DFT results

| Crystal | Space group | Case | Functional | Remark | Result | experiment |
|---|---|---|---|---|---|---|
| CdGeN2 | R-3m | - | optPBE-vdW | - | elastic constant C44 -8.64 GPa | - |
| ordered ScBiTe0.5Se0.5 | P4mm, no. 99 | (100) in-plane biaxial strain of +2%, no out-of-plane cell relaxation | MS1 | - | density of states within about 0.2 eV of the Fermi level 0.143 states/eV per atom | - |
| NiAgCo3 intermetallic | Cm, no. 8 | - | EAM (force field) | - | bulk modulus 145 GPa | - |
| rock-salt BaO | Fm-3m, no. 225 | - | sX-LDA | - | volume 19.9 Å³/atom | - |
| In3GaAl3P7 (indium gallium aluminum phosphide) | R3m, no. 160 | biaxially strained by -1% in the (0001) plane | PBEsol | - | hole mass (harmonic mean over directions) 0.287 m_e; energy relative to the unstrained cell 2.350 meV/atom; mean in-plane stress, positive in tension -1.664 GPa | - |
| Pb3Ge12Si | R3m, no. 160 | - | optPBE-vdW | doubtful: it includes the strain energy of another functional's geometry | formation energy 0.18 eV/atom | - |
| CuAu-type In0.5Ga0.5P | - | biaxially strained by +1.2% in the (001) plane | mBJ | - | mean electron effective mass 0.16 m_e | In0.5Ga0.5P (alloy, F-43m): electron mass 0.092 m_e (film, optically detected cyclotron resonance) |
| Zn2TiO4 (zinc titanium oxide) | P4_322, no. 95 | - | MACE-MPA-0 (machine-learned potential) | - | formation energy -2.25 eV/atom | formation enthalpy -1649.8 kJ/mol (tetragonal, 298 K) |